DFT results

| crystal | space group | system | experiment | method | remark | top optical phonon [cm-1] |
|---|---|---|---|---|---|---|
| Ta$_{8}$AlGaGe$_{2}$ | P422, #89 | +2.4% biaxial strain parallel to (001) | - | PET-OMAD-S (machine-learned potential) | without LO-TO splitting | 428 |
| 1T-TaS$_{2}$ | - | - | TaS2 (2H, P63/mmc): highest zone-centre phonon 400 cm⁻¹ (Raman spectroscopy) | DFT-LDA | without LO-TO splitting | 380 |
| CaZr$_{2}$Pd$_{2}$ | I4/mmm, #139 | - | - | DFT (PBEsol) | without LO-TO splitting | 214 |
| Ga$_{4}$In | C2/m, #12 | - | - | r2SCAN meta-GGA | without LO-TO splitting | 224 |
| CaB$_{2}$ZrO$_{6}$ | R-3c, #167 | - | - | MACE-MPA-0 (machine-learned potential) | without LO-TO splitting | 1171 |
| Zn$_{2}$SnSiAs$_{4}$ | I-42m, #121 | - | - | MACE-MPA-0 (machine-learned potential) | without LO-TO splitting | 366 |
| K$_{2}$CaMgAs$_{2}$ | P-4m2, #115 | - | - | DFT (PBEsol) | without LO-TO splitting | 254 |
| Al4PAs3 | R3m | +2% biaxial strain in the (0001) plane | - | r2SCAN meta-GGA | without LO-TO splitting | 436 |
| InSe | R-3m, #166 | - | InSe (gamma (layered), R3m): highest zone-centre phonon 227 cm⁻¹ (Raman) | PET-OMAD-S+D3(BJ) (machine-learned potential) | without LO-TO splitting | 227 |
| MgSiAs2 | Pna21 | - | - | MACE-MPA-0 (machine-learned potential) | without LO-TO splitting | 374 |
| CsRbK$_{2}$BeAs$_{2}$ | R3m, #160 | - | - | r2SCAN meta-GGA | without LO-TO splitting | 790 |
| LaPdGaAl$_{2}$ | Imm2, #44 | - | - | DFT (PBEsol) | without LO-TO splitting | 324 |